Calculated properties

* hexagonal LaFe₂Sn (P6₃/mmc), fixed LaFe₂Ge cell: MGGAC DOS within ~0.2 eV of E_F 0.866 states/eV per atom, degree of spin polarisation around E_F -35.13 %, maximum site-projected spin moment 2.221 μ_B
* tetragonal ErCoC (P4₂/mmc), under uniaxial strain of +0.8% in the [100] direction: r2SCAN (remark: doubtful: the cells may be in different spin or electronic states, so their differences needn't come from the stated change) volume per atom 14.8 Å^3/atom
* orthorhombic ordered MgTe₀.₂Se₀.₈ (Immm), +2% (100) biaxial strain: vdW-DF hole conductivity effective mass (directional harmonic mean) 0.380 mₑ
* cubic MgMoF₆ (Fm3̄m): LDA+U net magnetic moment μ 0.25 Bohr magnetons per atom
* Pd2BiTe (P-6m2): HSE06 bulk modulus K 104 GPa
* rhombohedral HfZrTaTe₆ (R3): PBEsol DOS within ~0.2 eV of E_F 0.538 states/eV per atom
* cubic CsPbCl3 (Pm-3m), -1% biaxial strain in the (001) plane: GW (G0W0@LDA) calculated E_gap 3.01 eV
* orthorhombic Ta₄CoCu₃Al₄ (Amm2): MACE-MPA-0 (machine-learned potential) heat of formation -0.27 eV atom⁻¹
* rhombohedral Ga₅Al₂As₃Sb₄ (R3m): PET-OMat-S (machine-learned potential) G_H 31.06 GPa, Hill Young's modulus E_H 77.45 GPa, second-order elastic constant C11 96.00 GPa, second-order elastic constant C12 30.50 GPa, second-order elastic constant C13 25.01 GPa, second-order elastic constant C33 106.0 GPa
* NaAg2AlF6 (Fm-3m): PBEsol hole conductivity effective mass (directional harmonic mean) 3.417 mₑ
* orthorhombic CeSi (cerium monosilicide) (Pnma): PBEsol length of lattice vector a 8.108 Å, unit-cell edge length b 3.835 Å, c 5.728 Å, density 6.273 g/cm³, mean distance to the closest neighbouring atom 2.721 Å, shortest Ce nearest-neighbour distance 2.990 Å; vs experiment: a = 8.301, b = 3.966, c = 5.965 Å (295 K, neutron powder diffraction, on the paper's own axes), density = 5.67 g/cm³ (X-ray density)
* monoclinic In₄HgSe₃ (P2/c): r2SCAN DOS within ~0.4 eV of E_F 0.280 states/eV per atom
* VFe5Al2 (R-3m): r2SCAN (remark: doubtful: the cell isn't fully relaxed) heat of formation -0.14 eV atom⁻¹
* SrAuAs (P-6m2), -1.2% biaxial strain in the (0001) plane: TM DOS within ~0.2 eV of E_F 0.274 states/eV per atom, mean carrier speed at the Fermi energy 4.034 10⁵ m/s, strain energy 4.556 meV atom⁻¹, ⟨σ_∥⟩ (tension positive) -2.455 GPa
* VMoS2Te2 (R3m): HSE06+D3(BJ) calculated E_gap 0.00 eV
* tetragonal LiLuO₂ (I4₁/amd), +1.5% (110) biaxial strain: r2SCAN hole conductivity effective mass (directional harmonic mean) 1.010 mₑ, strain energy 3.021 meV atom⁻¹, ⟨σ_∥⟩ (tension positive) 3.224 GPa